formula, symmetry, system, measured, method, remark, result
YScIn₂N₄, No. 166, at 15 GPa, -, DSH, -, calculated direct band gap 3.808 eV
alpha-quartz GeO₂, No. 152, "+1.6% uniaxial strain along [1-100], other dimensions held", "unstrained GeO2 (hexagonal, quartz type, P3121): band gap 6.6 eV", PBEsol+D3, -, calculated direct band gap 3.542 eV
SrZn₂TeO₆, No. 148, -, -, HSE06, -, calculated direct band gap 4.378 eV; isotropic shear modulus μ (Hill approximation) 46.83 GPa; Hill Young's modulus EH 122.1 GPa; C11 227.3 GPa; C12 102.2 GPa; C13 51.73 GPa
Cs₂LiIrCl₆, No. 225, -, -, HSE12s, -, calculated direct band gap 3.322 eV; hole effective mass mh* harmonically averaged over directions 2.626 m_0; isotropic shear modulus μ (Hill approximation) 8.81 GPa; Hill Young's modulus EH 23.42 GPa; Poisson's ratio (Voigt–Reuss–Hill average) 0.329; polycrystalline longitudinal sound velocity 2.831 km s⁻¹
MgSnO2, I4mm, +0.5% biaxial strain in the (100) plane, -, LDA, -, calculated direct band gap 2.062 eV
Cs₂LaBiTe₄, No. 10, -, -, r2SCAN+D4, -, calculated direct band gap 1.891 eV
ZnSe, -, "+3% uniaxial strain along [111], other dimensions held", unstrained ZnSe (F-43m): band gap 2.82 eV, HSE06, -, calculated direct band gap 2.231 eV
GaBAs₂, No. 160, +0.5% biaxial strain in the (10-10) plane, -, HSE06, -, calculated direct band gap 1.053 eV
BeCd2Zn2Te5, R3m, -, -, HISS, -, calculated direct band gap 2.225 eV; hole effective mass mh* harmonically averaged over directions 0.318 m_0
half-Heusler LiZnP, -, at 9 GPa, -, ωB97X, -, calculated direct band gap 7.894 eV
ZnAl2SeTe3, P1, -1.5% uniaxial strain along [001], -, HSE06, -, calculated direct band gap 2.518 eV
Mg2SiO4, Fd-3m, +1% biaxial strain in the (110) plane, "unstrained Mg2SiO4 (forsterite, Pnma): band gap 8.8 eV", HSE06, -, calculated direct band gap 6.800 eV
RbIrSe2, R3m, on the lattice of KIrSe2, -, HSE06, -, calculated direct band gap 2.138 eV
Mg₂PbSiP₄, No. 82, -, -, SCAN0, -, calculated direct band gap 2.985 eV
BaSrBi₂O₂Te₃, No. 8, on the lattice of BaSrBi2O2Se3, -, HSE12s, -, calculated direct band gap 1.541 eV
Ti₂SnS₂Se₄, No. 156, -, -, TASK, -, calculated direct band gap 0.369 eV
cubic BAs, No. 216, +3.6% shear strain between [110] and [001], "unstrained BAs (zinc blende, F-43m): smallest direct gap 4.12 eV (300 K, spectroscopic ellipsometry)", r2SCAN, -, calculated direct band gap 2.954 eV
Bi3AsTe6, R3m, -, -, HSE06+D3(BJ), -, calculated direct band gap 0.606 eV
Pb2CdSnS4, R3m, on the lattice of Pb2CdSnSe4, -, PBE0+SOC, "doubtful: a control may not isolate what it is meant to, or may not be quite as described", calculated direct band gap 1.941 eV
In₃TaS₄, No. 217, -, -, DD-RSH-CAM, -, calculated direct band gap 2.874 eV
In4Ga3P7, R3m, -, -, HISS, -, calculated direct band gap 1.874 eV
SrSiN₂, No. 64, on the lattice of BaSiN2, "unstrained SrSiN2 (P21/c): optical gap 4.2 eV (roughly, at an unstated temperature)", r2SCAN0, -, calculated direct band gap 4.482 eV
CdI2-type SiS₂, No. 164, -, -, vdW-DF3-opt2, -, calculated direct band gap 1.928 eV
MgO, Fm-3m, +3% shear strain between [001] and [110], "unstrained MgO (magnesia, Fm-3m): band gap 7.8 eV", B1WC, -, calculated direct band gap 6.152 eV